antifluorite Li2Te (space group Fm-3m) | PBEsol | hole effective mass (harmonic mean over directions): 0.453 m0
zinc-blende GaP (space group F-43m), +1.5% biaxial strain in the (001) plane, other dimensions held | PBE (remark: doubtful: the k-points may have missed a band edge, or a crossing of bands) | conduction-band effective mass: 0.32 m0; vs measured: GaP (F-43m): electron mass 0.25 m_e (n-type, cyclotron mass, B along [100], pulsed-field cyclotron resonance)
MgAuSn (space group P63mc) | SevenNet-0 (machine-learned potential) (remark: without LO-TO splitting) | highest phonon wavenumber at q = 0 (without LO–TO splitting): 192 1/cm
antifluorite Be2C | PBEsol | V/N: 6.7 Å^3/atom; vs measured: volume 6.77 Å³/atom (diffraction)
AlB2-type TaB2 (space group P6/mmm, no. 191), -3% biaxial strain in the (11-20) plane | PET-MAD-S 1.6 (machine-learned potential) | V/N: 8.7 Å^3/atom; vs measured: unstrained TaB2 (P6/mmm): volume 8.93 Å³/atom (diffraction)
ScAlN2 (space group P3m1) | PBE | V/N: 12.6 Å^3/atom
AlMoC2 (space group P-6m2) | r2SCAN | DOS within ~0.2 eV of EF: 0.223 states/eV per atom | Fermi velocity averaged over the Fermi surface: 8.049 10⁵ m/s
LuNiBC (space group P4/nmm) | LDA | heat of formation: -0.61 eV per atom